At the HSE06 level, Zn$_{3}$SeTe$_{2}$(10$\bar{1}$0) surface (space group P6$_{3}$mc) (slab thickness = 3.6 Å) shows a computed direct band gap of 2.832 eV. According to r2SCAN, BiF$_{3}$ (space group Cmcm) has a computed direct band gap of 5.540 eV. At the r²SCAN+D3(BJ)-ATM level, In$_{3}$GaP$_{4}$(100) surface (space group I$\bar{4}$2m) (slab thickness = 5.8 Å) shows a computed direct band gap of 1.199 eV. Experiment gives In0.75Ga0.25P (P63mc) a band gap of 1.6 eV (nanostructure, 10 K, photoluminescence assigned to band-to-band emission). At the HISS level, K$_{2}$HgTe$_{2}$(010) surface (space group C2/m) (slab thickness = 10.6 Å) shows a computed direct band gap of 2.785 eV. At the r2SCAN level, Al$_{2}$NP (space group Pmc2$_{1}$) shows a computed direct band gap of 1.151 eV. According to r2SCAN, SrCuInSe$_{3}$ (space group P2$_{1}$/m) has a computed direct band gap of 0.517 eV. According to r²SCAN+D3(BJ), SrPtPoO$_{6}$ (space group P312) has a computed direct band gap of 1.709 eV. According to HSEsol, the (110) surface of CsK2Sb (space group Fm-3m) (6.0 Å film) has a computed direct band gap of 0.564 eV. Experiment gives CsK2Sb (cubic, Fm-3m) a band gap of 1.0 eV (p-type photocathode). At the HSE06+D3(BJ) level, a sheet of orthorhombic SiP2 (space group Pnma) (2 layers) shows a computed direct band gap of 2.050 eV and a hole effective mass (harmonic mean over directions) of 2.886 m₀. Experimentally, bulk SiP2 (orthorhombic layered, Pnma) has a smallest direct gap of 2.26 eV (polarisation-resolved reflectance contrast). At the HSEsol level, MgZn$_{3}$SSe$_{3}$(11$\bar{2}$0) surface (space group P3m1) (slab thickness = 7.9 Å) shows a computed direct band gap of 3.330 eV. At the HSE06 level, Al$_{3}$BNP$_{3}$ (space group Cm) shows a computed direct band gap of 0.910 eV and a hole effective mass (harmonic mean over directions) of 0.358 m₀. According to HSE06, the (100) surface of Ag2SnTe3 (space group Cmc21) (20.2 Å film) has a computed direct band gap of 0.965 eV. According to HISS, the (101) surface of CaWO4 (space group I41/a) (14.2 Å film) has a computed direct band gap of 6.693 eV. According to HSEsol, BaCuBiSe$_{3}$(010) surface (space group P2$_{1}$/m) (slab thickness = 4.2 Å) has a computed direct band gap of 2.297 eV. At the HSEsol level, Ba$_{2}$SbSnP(010) surface (space group P2$_{1}$/m) (slab thickness = 4.6 Å) shows a computed direct band gap of 0.826 eV. According to HISS, the (100) surface of HfGeO4 (space group P-421m) (6.9 Å film) has a computed direct band gap of 5.958 eV.